Compound; Symmetry; Case; observed; Method; Remark; IP [eV]
Zn2CdSSe2; Cm; (0 1 0) facet, 8.1 Å slab; -; HSE06+D3(BJ); -; 6.45
SnMg2O4; Pbam; (1 0 0) facet, 7.8 Å slab; -; PBEsol; -; 6.54
NbLaBa2O6; C2/m; (0 1 0) facet, 12.3 Å slab; -; PBE; -; 4.97
GaS; P-6m2; two-dimensional crystal, 2-layer slab; GaS (P63/mmc): ionisation energy = 6.5 eV (ultraviolet photoemission in ultrahigh vacuum); LDA; -; 5.90
HfSnO4; Cmmm; (100) surface, 6.7 Å film; -; PBE; -; 7.69
InTe; R3m; sheet, 2 layers; -; PBE+D3(BJ); -; 5.04
YLaGeI2; R3m; two-dimensional crystal, number of layers: 1; -; LDA; doubtful; 4.82
BaS; P63/mmc; (11-20) surface, 10.9 Å film; BaS (cubic, Fm-3m): ionisation energy = 4.9 eV (298 K, photoelectric threshold); PBEsol; -; 3.98
thortveitite-type In2Si2O7; -; (1 1 0) facet, 5.1 Å slab; -; LDA; -; 7.59
W2S3Se; C2/m; two-dimensional crystal, number of layers: 1; -; PBE0@PBE; doubtful; 5.91
BeTe; F-43m; (1 1 0) facet, 13.9 Å slab; -; revPBE; -; 5.23
In2CTe; R3m; (11-20) facet, 8.0 Å slab; -; HSE06; -; 5.25
SnPbS2; -; two-dimensional crystal; -; PBE; -; 4.37
CuPt-type GaInP2; -; (11-20) facet, 4.1 Å slab; -; PBE; -; 5.53
In2AlSb2As; P3m1; (11-20) surface, 6.6 Å film; -; HSE03; -; 5.13
Mg2SSe; R3m; (11-20) facet, 10.3 Å slab; -; PBEsol+D3(BJ); -; 6.07
SnGeSeTe; R3m; (11-20) facet, 4.2 Å slab; -; HSE06@PBE; -; 4.89
Mg4SSe3; P-6m2; (11-20) facet, 4.5 Å slab; -; LDA; -; 6.08
Al2AsSb; R3m; (11-20) facet, 18.7 Å slab; -; HSE06; -; 5.27
clausthalite (PbSe); -; (0 0 1) facet, 9.2 Å slab; -; r2SCAN; -; 4.63
HfGeO4; I-4m2; (1 0 0) facet, 3.8 Å slab; -; HSE06@PBE; -; 9.07
MoW2S5Se; -; two-dimensional crystal; -; HSE06@PBE; doubtful; 5.99
BeSiP2; R3m; (11-20) surface, 10.8 Å film; -; r²SCAN+D3(BJ); -; 5.48
Bi2InSbTe6; Pm; sheet, 2 layers; -; HSE06; doubtful; 5.41
Sb4Se3Te3; Pm; two-dimensional crystal, number of layers: 1; -; LDA; -; 4.72
Al3As2Sb; P3m1; (11-20) surface, 8.3 Å film; -; vdW-DF2; -; 5.20
chalcopyrite CdSnAs2; I-42d; (110) surface, 4.3 Å film; -; PBEsol+D3(BJ); -; 5.31
SnSi3; Pmn21; (1 0 0) facet, 4.0 Å thick hydrogen-passivated film; -; WC; -; 5.01
Ga2CS; R3m; (11-20) surface, 5.3 Å film; -; HSE06@PBE; -; 5.44
HfSSe; P3m1; two-dimensional crystal, 2-layer slab; -; LDA; -; 5.89
SrZnPF; P4/nmm; (100) surface, 4.0 Å film; -; vdW-DF2; -; 4.34
GaInAs2; Pmn21; (1 0 0) facet, 8.3 Å slab; -; HSEsol; -; 5.42